## CoNi₂Cu (R3m)
EAM (force field) results
shear modulus (Hill average): 74.58 GPa
Young's modulus (Hill average): 194.0 GPa
elastic constant C11: 289.1 GPa
elastic constant C12: 112.9 GPa
elastic constant C13: 87.34 GPa
elastic constant C33: 305.0 GPa

## Nb (Im-3m)
GFN1-xTB (tight binding) results
shear modulus (Hill average): 35.95 GPa
Young's modulus (Hill average): 96.21 GPa
elastic constant C11: 140.8 GPa
elastic constant C12: 78.08 GPa
elastic constant C44: 39.40 GPa
Poisson's ratio (Hill average): 0.338
observed: shear modulus = 37.5 GPa (bcc, polycrystal, 298 K), Young's modulus = 103 GPa, C11 = 246 GPa (single crystal, 298 K, adiabatic), C12 = 135 GPa (single crystal, 300 K), C44 = 29 GPa (bcc), Poisson's ratio = 0.397 (bcc)

## half-Heusler NbFeSb
SevenNet-l3i5 (machine-learned potential) results
shear modulus (Hill average): 63.95 GPa
Young's modulus (Hill average): 170.8 GPa
elastic constant C11: 282.6 GPa
elastic constant C12: 118.3 GPa
elastic constant C44: 54.05 GPa
Poisson's ratio (Hill average): 0.336

## Y₂Ni₃AsCl (R3m)
MACE-MPA-0 (machine-learned potential) results
shear modulus (Hill average): 18.66 GPa
Young's modulus (Hill average): 51.48 GPa
elastic constant C11: 116.5 GPa
elastic constant C12: 70.07 GPa
elastic constant C13: 44.73 GPa
elastic constant C33: 99.17 GPa

## ordered Sn₀.₅Ge₀.₅C₄ (R3m)
SevenNet-0 (machine-learned potential) results
shear modulus (Hill average): 148.2 GPa
Young's modulus (Hill average): 374.8 GPa
elastic constant C11: 526.9 GPa
elastic constant C12: 87.23 GPa
elastic constant C13: 144.7 GPa
elastic constant C33: 591.9 GPa

## cristobalite-type BAsO₄
PBEsol results
shear modulus (Hill average): 40.67 GPa
Young's modulus (Hill average): 96.75 GPa
elastic constant C11: 113.3 GPa
elastic constant C12: -11.97 GPa
elastic constant C13: 44.15 GPa

## YScIn₂N₄ (R-3m), R-3m configuration, 33% heteroatomic pairs
PET-MAD-S 1.6 (machine-learned potential) results
shear modulus (Hill average): 109.8 GPa
Young's modulus (Hill average): 272.6 GPa
highest zone-centre vibration of the computed cell: 614.9 cm⁻¹
energy relative to the R3m order: 0.066 meV/atom

## NaHgHBr2 (Pmmm), at 5 GPa
PBE results
shear modulus (Hill average): 10.22 GPa
Young's modulus (Hill average): 28.74 GPa

## Y₂ScAlO₆ (P-6m2)
SevenNet-0 (machine-learned potential) results
shear modulus (Hill average): 66.00 GPa
Young's modulus (Hill average): 174.0 GPa
elastic constant C11: 230.8 GPa
elastic constant C12: 126.0 GPa
elastic constant C13: 121.7 GPa
elastic constant C33: 234.7 GPa

## CsSrBr3 (Pm-3m), on the lattice of CsCaBr3
CHGNet 0.3.0 (machine-learned potential) results
shear modulus (Hill average): 5.51 GPa
Young's modulus (Hill average): 15.63 GPa
elastic constant C11: 65.78 GPa
elastic constant C12: 15.45 GPa
elastic constant C44: 0.42 GPa
Poisson's ratio (Hill average): 0.419

## ordered Sc₀.₅Al₀.₅N (R-3m)
PET-OMAD-S (machine-learned potential) results
shear modulus (Hill average): 147.5 GPa
Young's modulus (Hill average): 363.4 GPa
elastic constant C11: 449.0 GPa
elastic constant C12: 127.2 GPa
elastic constant C13: 97.33 GPa
elastic constant C33: 488.4 GPa

## wurtzite InN
GFN1-xTB (tight binding) results
shear modulus (Hill average): 28.56 GPa
Young's modulus (Hill average): 76.24 GPa
elastic constant C11: 118.8 GPa
elastic constant C12: 56.99 GPa
elastic constant C13: 52.35 GPa
elastic constant C33: 131.1 GPa
observed: C12 = 104 GPa (298 K); InN (P63mc): C11 = 225 GPa (film, grazing-incidence inelastic x-ray scattering), C13 = 108 GPa (film, grazing-incidence inelastic x-ray scattering), C33 = 265 GPa (film, grazing-incidence inelastic x-ray scattering)